When the (101̄0) facet of Ge₃Si [P6₃mc, no. 186] (6.8 Å thick hydrogen-passivated film) is calculated with HSE06@PBE, the calculated electronic band gap is 1.7 eV.
We ran DFT-PBE on the (010) surface of LiAg3Br4 [C2/m] (6.1 Å film) and found that its VBM depth below vacuum is 5.5 eV.
When a neutral Si-on-Pt antisite in TiPtPd2Si4 [Pm] (32-atom cell) is calculated with DFT-PBE, the mean density of states in a window of roughly ±0.4 eV centred on E_F is 0.411 states/eV per atom.
When CO₂ [P3₁21, no. 152] is calculated with PBE0@PBE, the calculated smallest direct gap is 9.572 eV.
We ran PBE+D3(BJ) on an isolated sheet of HfSSe [P3m1, no. 156] (2-layer-thick film) and found that its mean NN distance is 2.586 angstrom, its vertical distance between the top and bottom atoms is 9.005 angstrom and its average interlayer spacing is 5.960 angstrom.
When the (1 0 0) facet of TiVCo₂Si₂ [Pmn2₁, no. 31] (thickness t = 7.2 Å) is calculated with DFT-PBEsol, the mean density of states in a window of roughly ±0.2 eV centred on E_F is 1.183 states/eV per atom.
In experiments on bulk BiSbSe2Te (tetradymite solid solution, R-3m), the band gap is 0.3 eV (77 K, scanning tunneling spectroscopy). We ran HSE06@PBE on a sheet of BiSbSe2Te [R3m] (3 layers) and found that its calculated smallest direct gap is 0.847 eV.
Measurements on InSe (layered, R3m) find an electron affinity of 4.45 eV (few layers). When an isolated sheet of monoclinic InSe (3-layer-thick film) is calculated with PBE+D3(BJ), the CBM depth below vacuum is 4.1 eV.
When GeBiSbTe4 [R3m] is calculated with vdW-DF (remark: doubtful: it includes the strain energy of another functional's geometry), the ΔH_f is -0.1 eV per atom.
When Ge₂HfSi₃N₈ [Pm, no. 6] is calculated with PET-OMAD-S (machine-learned potential), the bulk modulus is 163 GPa.
We ran PET-OMAD-S (machine-learned potential) on the (010) surface of Na6ZnSn2 [C2/m] (10.9 Å film) and found that its γ_surf is 0.4 J m⁻².
As measured, bulk YOF (R-3m) has a band gap of 7.2 eV (powder). We ran DFT (LDA) on the (100) surface of tetragonal YOF [P4/nmm] (3.8 Å film) and found that its calculated smallest direct gap is 4.571 eV.
When a (110) surface slab of InAs (film thickness ~9 Å) is calculated with HSE03, the CBM depth below vacuum is 3.8 eV.
We ran DFT-PBEsol on the (1 1 0) facet of TiRhCoAl [P4mm, no. 99] (thickness t = 8.5 Å) and found that its vacuum work function is 4.5 eV.
We ran DFT-r2SCAN on Hf₄ZrN₅ [R3̄m, no. 166] and found that its mean density of states in a window of roughly ±0.4 eV centred on E_F is 0.292 states/eV per atom.
We ran LAK on Ta3AlCN3 [Pmm2] (remark: doubtful: it includes the strain energy of another functional's geometry) and found that its ΔH_f is -0.8 eV per atom.